DyPtIn in P-62m | DFT (r2SCAN) | energy of formation: -1.15 eV/atom
Tl4RaSe7 in Pmn21 | DFT (r2SCAN) | energy of formation: -0.60 eV/atom
VMoMn2Si2 in P-62m | DFT (r2SCAN) | volume that the moments add: 6.31 % | magnetic deformation: 1.36 %
Nb3W in Cmme, (010) surface | DFT (r2SCAN) | work function: 4.61 eV
VWReB6 in R-3m | hybrid DFT (HSE06) | theoretical band gap: 0.00 eV
half-Heusler MgCuSn | DFT (r2SCAN) | contrast of the reflectance between polarisations at 800 nm: 0 points
KNa4LiAlAs3 in P-1 | DFT (r2SCAN) | energy of formation: -0.64 eV/atom
TaBO4 in I41/amd | a learned potential, quasi-harmonic to first order, on a structure that the potential relaxed and DFT didn't | mean linear thermal expansion at 300 K by a learned potential: 2.7 10⁻⁶/K | mean linear thermal expansion from 300 to 1000 K by a learned potential: 4.1 10⁻⁶/K | mean Grüneisen parameter at 300 K by a learned potential: 0.85 | thermal pressure coefficient at 300 K by a learned potential: 2.36 MPa/K | thermal expansion along a at 300 K by a learned potential: 2.7 10⁻⁶/K | thermal expansion along b at 300 K by a learned potential: 2.7 10⁻⁶/K
WRe6Pt in P-6m2 | DFT (r2SCAN) | density: 20.92 g/cm³ | cohesive energy: 7.38 eV/atom | states at Fermi level: 0.709 per eV per atom
Al2Ti3Si2O13 in P312 | DFT (r2SCAN) | bulk modulus: 193 GPa
ThSn4 in P4/mmm | DFT (r2SCAN) | bulk modulus: 67 GPa
In3S4 in C2/m | DFT (r2SCAN) | net moment: 0.00 μB/atom
C in Fd-3m | r²SCAN+rVV10 | bulk modulus: 454 GPa; vs observed: bulk modulus = 443 GPa (diamond)
Ca6CuSn2N in Fm-3m | DFT (r2SCAN) | theoretical band gap: 0.71 eV
ZnBe3Se4 in Pmn21 | DFT (r2SCAN) | electronic permittivity by r2SCAN: 5.78
D022 TaNi3 in I4/mmm, spin-orbit: if heavy | the bands' velocities (r²SCAN, with PBEsol's spin-orbit correction) | plasma energy in r2SCAN, with any correction for spin-orbit coupling: 4.30 eV
FeCo3Si8 in Pm-3m, spin-orbit: if heavy | r²SCAN with the coupling to phonons | Sommerfeld coefficient γ in r2SCAN, with any correction for spin-orbit coupling: 21.72 mJ/(mol K²)
Tl2TiTa2WO11 in C2/c | DFT (r2SCAN) | bulk modulus: 194 GPa
Tl2HgS2 in P-1 | r²SCAN+rVV10 | bulk modulus: 24 GPa
NOF in P212121 | r²SCAN+rVV10 | net moment: 0.00 μB/atom
CrTi2V2O8 in P1, gap: own, wavelength: 193, period: 100, width: 30, height: 150 | r²SCAN+U, with independent particles | film's refractive index n at 193 nm: 2.26 | film's extinction coefficient k at 193 nm: 1.09
YAlF6 in R-3 | DFT (r2SCAN) | net moment: 0.00 μB/atom
CsRbHfWB2O9 in C2 | DFT (r2SCAN) | volume: 18.3 Å³/atom
Nb6SiSb in Pm-3 | DFT (r2SCAN) | volume: 17.5 Å³/atom
Ba3HgAl2O5Te in P213 | DFT (r2SCAN) | energy of formation: -2.66 eV/atom
LiAlSi2C3 in Cmc21 | DFT (r2SCAN) | shear modulus: 165 GPa | Young's modulus: 381 GPa
Sc2Tc3Ni in R-3m, spin-orbit: if heavy | DFT (r2SCAN) | logarithmic mean energy of the phonons that couple in r2SCAN, with any correction for spin-orbit coupling: 18.5 meV | London penetration depth without defects: 46 nm | coherence length without defects in r2SCAN, with any correction for spin-orbit coupling: 199 nm | spread of the superconducting gap over the Fermi surface in r2SCAN, with any correction for spin-orbit coupling: 77 % | product of λ and the phonons' mean square energy in r2SCAN, with any correction for spin-orbit coupling: 232 meV²
La6MoO12 in R-3 | hybrid DFT (HSE06) | net moment: 0.00 μB/atom
Cu2BeSnTe4 in I-4, (123) slab | r²SCAN+rVV10 (remark: may be polar) | surface energy: 0.56 J/m2
ScCoB4 in Pbam | DFT (PBEsol) | logarithmic mean energy of the phonons that couple: 47.2 meV | London penetration depth without defects: 79 nm | coherence length without defects: 1105 nm | product of λ and the phonons' mean square energy: 1231 meV²
WS4 in Ibam | r²SCAN+rVV10 | volume: 20.6 Å³/atom
Ba3Bi4 in Fdd2, temperature: 600, bands: hse06, doping: 20 | Boltzmann transport at a constant relaxation time (r²SCAN's bands fitted to HSE06's, with spin-orbit coupling) | Seebeck coefficient with 10²⁰ holes per cm³ at 600 K from the bands alone: 223 μV/K | conductivity mass with 10²⁰ holes per cm³ at 600 K: 0.98 mₑ | complexity factor with 10²⁰ holes per cm³ at 600 K: 1.9 | peak power factor with holes at 600 K for 10 fs: 18.4 μW/(cm K²) | peak power factor with holes at 600 K for 10 fs along the best axis: 33.4 μW/(cm K²) | ratio of the best axis's peak power factor with holes at 600 K to the worst axis's at that doping: 14.0